high quartz (SiO$_{2}$), under uniaxial strain of +0.5% in the [1$\bar{1}$00] direction by MACE-MPA-0 (machine-learned potential) → cell volume per atom 14.0 Å³ per atom; vs measured: unstrained SiO2 (P6222): volume 13.23 Å³/atom (diffraction)
tin oxide SnO$_{2}$ in P6$_{2}$22 by SevenNet-0+D3(BJ) (machine-learned potential) → cell volume per atom 23.0 Å³ per atom; vs measured: SnO2 (P42/mnm): volume 11.91 Å³/atom (diffraction)
molybdenum carbide MoC in P6$_{3}$/mmc, at 10 GPa by PBEsol → cell volume per atom 10.0 Å³ per atom
cesium manganese telluride Cs$_{2}$MnTe$_{2}$ in Ibam by MACE-MPA-0 (machine-learned potential) → cell volume per atom 44.9 Å³ per atom; vs measured: volume 43.20 Å³/atom (diffraction)
In$_{4}$GaP$_{3}$As$_{2}$ in R3m, (0001) in-plane biaxial strain of -2.4% by PBEsol → cell volume per atom 24.6 Å³ per atom
indium gallium oxide InGa$_{3}$O$_{6}$ in Cm by GFN1-xTB (tight binding) → cell volume per atom 12.5 Å³ per atom
lanthanum ruthenium aluminum oxide La$_{2}$RuAlO$_{6}$ in P4/mmm, at 4 GPa by PBE → cell volume per atom 11.6 Å³ per atom
intermetallic Cr$_{2}$Fe$_{2}$Ni in Fmm2 by PBE → cell volume per atom 11.4 Å³ per atom
Sr2NiMoO6 in Fm-3m by PBEsol → cell volume per atom 11.9 Å³ per atom; vs measured: Sr2NiMoO6 (I4/m): volume 12.16 Å³/atom (diffraction)
Sn5SSe4 in R-3m by LDA → cell volume per atom 25.1 Å³ per atom
zirconium carbide ZrC in P6$_{3}$/mmc, initialized in the P63/mmc phase by PET-OMat-S (machine-learned potential) → cell volume per atom 13.1 Å³ per atom; vs measured: ZrC (Fm-3m): volume 12.98 Å³/atom (298 K, diffraction)
intermetallic CuIn$_{3}$ in I4/mmm by optB88-vdW → cell volume per atom 22.9 Å³ per atom
zirconium molybdenum sulfide ZrMoS$_{4}$ in P$\bar{6}$m2 by PBE+D3(BJ) → cell volume per atom 19.3 Å³ per atom
tetragonal perovskite PbTiO$_{3}$ by r2SCAN → cell volume per atom 13.0 Å³ per atom; vs measured: volume 12.66 Å³/atom (90 K, diffraction)
KCu3MnS4 in P-43m, +0.75% biaxial strain in the (001) plane by PBEsol → cell volume per atom 20.5 Å³ per atom
triclinic NiV$_{2}$O$_{6}$, under uniaxial strain of -1% in the [001] direction by PBEsol → cell volume per atom 10.4 Å³ per atom; vs measured: unstrained NiV2O6 (P-1): volume 10.88 Å³/atom (diffraction)
titanium molybdenum aluminum carbide Ti$_{2}$MoAlC$_{2}$ in P6$_{3}$mc, at 2.5 GPa by PET-OMAD-S (machine-learned potential) → cell volume per atom 12.0 Å³ per atom
tin silicide Sn$_{7}$Si in P$\bar{4}$3m by PET-OMAD-S (machine-learned potential) → cell volume per atom 32.7 Å³ per atom
magnesium zinc oxide MgZnO$_{2}$ in C2/m by rigid-ion Morse (force field) → cell volume per atom 9.3 Å³ per atom
SnSi7 in P21/m, -1.6% uniaxial strain along [001] by MACE-MPA-0 (machine-learned potential) → cell volume per atom 21.9 Å³ per atom
zirconium titanium nitride ZrTi$_{4}$N$_{5}$ in I4/m, under uniaxial strain of -4.5% in the [100] direction by GFN1-xTB (tight binding) → cell volume per atom 9.2 Å³ per atom
titanium tantalum niobium oxide Ti$_{2}$TaNbO$_{8}$ in C2/m by MACE-MPA-0 (machine-learned potential) → cell volume per atom 11.5 Å³ per atom
SnGe in P63mc by PET-OMAD-S (machine-learned potential) → cell volume per atom 28.5 Å³ per atom
vacancy-ordered double perovskite Rb$_{2}$SnCl$_{6}$, under uniaxial strain of -1.5% in the [110] direction by PBEsol → cell volume per atom 28.4 Å³ per atom; vs measured: unstrained Rb2SnCl6 (Fm-3m): volume 28.94 Å³/atom (diffraction)
Nb8MnOs6 in Cmm2 by PBE → cell volume per atom 16.4 Å³ per atom
body-centered cubic Sr by WC → cell volume per atom 49.1 Å³ per atom; vs measured: Sr (Fm-3m): volume 56.32 Å³/atom (diffraction)
palladium iridium silicide PdIrSi in P$\bar{6}$2m by PET-OMat-S (machine-learned potential) → cell volume per atom 14.5 Å³ per atom
chromium ruthenium phosphide Cr$_{3}$Ru$_{3}$P$_{2}$ in Pm, (010) in-plane biaxial strain of -1% by PET-MAD-S 1.6 (machine-learned potential) → cell volume per atom 12.5 Å³ per atom
SiGe in P2$_{1}$/m, (001) in-plane biaxial strain of -2.4% by PBE → cell volume per atom 21.3 Å³ per atom
indium phosphide InP by PET-OMat-S+D3(BJ) (machine-learned potential) → cell volume per atom 25.6 Å³ per atom; vs measured: volume 25.27 Å³/atom (diffraction)
intermetallic AuCuSn$_{2}$ in R3 by PBE → cell volume per atom 21.6 Å³ per atom
intermetallic WMo$_{7}$ in P2/m, (100) in-plane biaxial strain of -0.8% by MACE-MPA-0 (machine-learned potential) → cell volume per atom 15.6 Å³ per atom